Simulation summary

According to r2SCAN, In$_2$Ta$_3$C$_2$ in No. 194 has a calculated band gap of 0.00 eV.
According to r2SCAN+rVV10, IrCo$_3$Ge$_3$Sb$_6$Se$_3$ in No. 148 has a volume of 21.1 Å³ per atom.
At the r2SCAN level, the (0001) surface of ThHfN2 in R-3m shows a surface energy of 2.17 J/m².
According to HSE06, HfY$_2$O$_5$ in No. 15 has a volume of 14.1 Å³ per atom.
According to r2SCAN+rVV10, rock salt cesium fluoride in No. 225 has a density of 4.78 g/cm³, an energy above competing phases of -358 meV/atom and a cohesive energy of 3.74 eV/atom. When it is measured, the density is 4.64 g/cm³ (single crystal) and the cohesive energy is 169 kcal/mol (six-coordinate structure).
At the HSE06 level, BaAu2O4 in I41/a shows a calculated band gap of 3.09 eV.
At the r2SCAN level, Hf$_2$CuN$_3$ in No. 166 shows a volume of 12.9 Å³ per atom.
According to r2SCAN, Ti$_2$YCeLa$_2$O$_{10}$ in No. 6 has a Young's modulus of 146 GPa.
At the a learned potential, on a structure that the potential relaxed and DFT didn't level, Ta12W8SbS3 in P4mm shows a volume by a learned potential, on a structure that it relaxed and DFT didn't of 17.22 Å³ per atom, a formation energy by a learned potential, on a structure that it relaxed and DFT didn't of -0.312 eV per atom and an energy above rivals by a learned potential, on a structure that it relaxed and DFT didn't of 55 meV per atom.
According to r2SCAN, the (10$\bar{1}$0) surface of zirconium nitride in No. 194 has a work function of 3.11 eV. In the lab, ZrN (Fm-3m) shows a work function of 3.9 eV.
According to r2SCAN, Hf$_2$MgON$_2$ in No. 129 has a surface energy of the lowest termination of the easiest face of 1.19 J/m² and a work function of the lowest termination of the easiest face of 3.84 eV.
According to r2SCAN+U, tungsten trioxide in No. 175 has a calculated band gap of 2.25 eV. In experiments on WO3 (phase not stated), the band gap is 2.8 eV (indirect, approximate).
According to HSE06, Sc3GaO6 in R-3 has a calculated band gap of 6.27 eV.
According to HSE06, CuAgLa$_2$O$_2$Se$_2$ in No. 49 has a calculated least direct gap of 2.30 eV, a calculated band gap with spin-orbit coupling of 2.20 eV, a density of 6.91 g/cm³ and an energy above competing phases of 10 meV/atom.
According to r2SCAN+rVV10, InGeAsO6 in P42nm has a bulk modulus of 224 GPa.
According to r2SCAN, layered alpha-lithium aluminate has a density of 3.42 g/cm³, an energy above competing phases of -82 meV/atom and a cohesive energy of 5.68 eV/atom. As measured, LiAlO2 (R-3m) has a density of 3.41 g/cm³ (α).
According to HSE06, LuGd$_3$CaSi$_3$O$_{13}$ in No. 173 has a calculated band gap of 6.27 eV.
According to RPA, on RPBE's structures, the (100) surface of PdBi3 in Ccce (sites: 1) has an adsorption energy of O in the RPA of 1.53 eV, an adsorption energy of OH in the RPA of 0.70 eV and an adsorption energy of O less that of OH in the RPA of 0.83 eV.
At the r2SCAN+rVV10 level, Al$_5$Li$_3$Te$_8$ in No. 1 shows a net magnetic moment of 0.00 μB per atom.
According to r2SCAN, palladseite (Pd$_{17}$Se$_{15}$) has a density of 8.13 g/cm³, an energy above competing phases of -5 meV/atom, a cohesive energy of 3.74 eV/atom and a states at Fermi level of 0.43 per eV per atom. In experiments on it, the density is 8.33 g/cm³ (palladseite, cubic).
According to r2SCAN, Ni5Co3O16 in R-3m (remark: the magnetic order is undecided) has a largest atomic moment of 0.69 μB, a magnetisation of 0.14 T, a size of the spin polarisation at Fermi level of 100 % and a lead of parallel spins over the best other order of -1 meV per magnetic atom.
At the DD-RSH-CAM level, Ti$_3$K$_4$S$_{14}$ in No. 15 shows a calculated excess of the least direct gap over the band gap by DD-RSH-CAM of 0.09 eV.
According to r2SCAN+rVV10, orthorhombic antimony selenide has a bulk modulus of 26 GPa. In experiments on it, the bulk modulus is 30 GPa (powder, pressure-volume equation of state).
According to r2SCAN, ScNiC2 in Amm2 has a calculated band gap of 0.00 eV.
According to r2SCAN, Tl$_2$Zr$_3$N$_2$ in No. 164 has a volume of 17.4 Å³ per atom.
According to r2SCAN, the (2 2 1) surface of Au$_5$AgCu$_6$ in No. 12 has a work function of 4.88 eV.
According to the study of doping limits (r2SCAN, against HSE06's band edges), SnSiSe$_4$ in No. 82 has a p-type doping limit above the valence-band top of 0.11 eV, a n-type doping limit below the conduction-band bottom of 0.15 eV and a higher doping limit of 0.15 eV.
According to r2SCAN, the (1 0 $\bar{1}$) surface of BiLuLaLiO$_6$ in No. 4 has a surface energy of 0.95 J/m².
According to HSE06, In$_3$Sb$_4$Se$_3$ in No. 164 has a calculated band gap of 0.47 eV.
According to r2SCAN, Ag$_2$CuPt$_3$ in No. 164 has a net magnetic moment of 0.00 μB per atom.
According to r2SCAN, Ir$_6$Ba$_4$O$_{19}$ in No. 197 has a formation energy of -1.57 eV per atom.
At the RPBE level, a (010) slab of Ga2PdPr in Cmcm (slab: large) shows an adsorption energy of C by RPBE of 2.79 eV, an adsorption energy of CO by RPBE of -0.75 eV and an adsorption energy of C less that of CO by RPBE of 3.54 eV.